DFT-PBEsol predicts that rhombohedral MgO (No. 160) has a V/N of 11.9 Å³/atom. Experiment gives MgO (Fm-3m) a volume of 9.35 Å³/atom (300 K, diffraction). PET-MAD-S 1.6+D3(BJ) (machine-learned potential) gives BSF (P21/m) a V/N of 15.1 Å³/atom. HSE06+D3(BJ) gives rhombohedral LaBr₂ (No. 160) (under biaxial strain of -1.2% in the (0001) plane) a V/N of 31.2 Å³/atom. As measured, unstrained LaBr2 (P63/mmc) has a volume of 33.71 Å³/atom (diffraction). rVV10 predicts that trigonal VTe₂ (No. 164) has a V/N of 26.6 Å³/atom. Experimentally, VTe2 (C2/m) has a volume of 24.47 Å³/atom (diffraction). DFT-r2SCAN gives orthorhombic Nb₅Cr (No. 65) (under biaxial strain of -2.4% in the (010) plane) a V/N of 16.8 Å³/atom. DFT (LDA) predicts that rhombohedral NiCoO₂ (No. 166) (under biaxial strain of +3.6% in the (0001) plane) has a V/N of 9.5 Å³/atom. SCAN+rVV10 gives tetragonal BeCu₂SnTe₄ (No. 82) (-2.4% [100] uniaxial strain) a V/N of 26.3 Å³/atom. DFT-r2SCAN predicts that tetragonal Mn₃Co₄Ge (No. 139) has a V/N of 11.5 Å³/atom. PET-OMAD-S (machine-learned potential) gives orthorhombic MgHg₂Zn₂S₅ (No. 44) a V/N of 22.2 Å³/atom. SCAN gives rhombohedral MgSe₂ (No. 166) (under biaxial strain of +1.2% in the (0001) plane) a V/N of 25.0 Å³/atom. Stillinger-Weber (force field) predicts that monoclinic Cd₂HgSeTe₂ (No. 8) has a V/N of 31.7 Å³/atom. HSEsol gives antiperovskite Sr₃SnO (under biaxial strain of +2.4% in the (001) plane) a V/N of 27.3 Å³/atom.